According to PET-OMat-S (machine-learned potential), rhombohedral Zn5Ge (space group R32, No. 155) (remark: doubtful: it relaxed to a cell whose proportions differ from the given one's by over 8%) has a volume of 16.6 Å³ per atom.
According to PBEsol, rhombohedral ScZnAlO4 (space group R3m, No. 160) ((0001)-plane biaxial strain: +1%) (remark: without LO-TO splitting) has a top optical phonon of 698 cm⁻¹.
According to PBEsol, orthorhombic RuIr2 (space group Amm2, No. 38) (lattice fixed to that of RuCo2) has a calculated band gap of 0.00 eV.
At the PBEsol level, monoclinic Fe4CoPt2Ni (space group Cm, No. 8) ((001)-plane biaxial strain: -1.5%) shows a longest distance from Co to its first shell of neighbours of 2.620 Å and a strain normal to the (001) plane of 1.801 %.
At the r²SCAN level, orthorhombic Ba3ZrTi2O9 (space group Pmm2, No. 25) ((001)-plane biaxial strain: +3.6%) shows an energy relative to the unstrained cell of 32.17 meV/atom and a mean in-plane stress, positive in tension of 10.14 GPa.
According to PBEsol, monoclinic LuScTa2O8 (space group P2, No. 3) ((001)-plane biaxial strain: -2.25%) (remark: doubtful) has a hole mass (harmonic mean over directions) of 2.931 m_e.
At the SevenNet-l3i5 (machine-learned potential) level, Zn4S3Se (space group P3m1) shows an elastic constant C44 of 22.96 GPa, a Poisson's ratio (Hill average) of 0.319, a longitudinal speed of sound in a polycrystal of 4.848 km/s, a transverse speed of sound in a polycrystal of 2.501 km/s and an elastic Debye temperature of 301.6 K.
According to PBE, orthorhombic Sc2GaN3 (space group Immm, No. 71) has a calculated band gap of 0.87 eV.
At the PBE+D3(BJ) level, hexagonal WMoS4 (space group P-6m2, No. 187) ((0001)-plane biaxial strain: +3%) (remark: without LO-TO splitting) shows a top optical phonon of 452 cm⁻¹.
According to PBEsol+SOC, cubic ThP (space group Pm-3m, No. 221) has a volume of 21.6 Å³ per atom. Measurements on ThP (Fm-3m) find a volume of 24.62 Å³/atom (diffraction).
At the PBE level, orthorhombic LiC (space group Immm, No. 71) ((001)-plane biaxial strain: -1%) (remark: doubtful) shows a hole mass (harmonic mean over directions) of 1.783 m_e.
According to mBJ, tetragonal Ca2ZrTiO6 (space group P4/mmm, No. 123) (remark: doubtful) has a mean electron mass of 0.90 electron masses.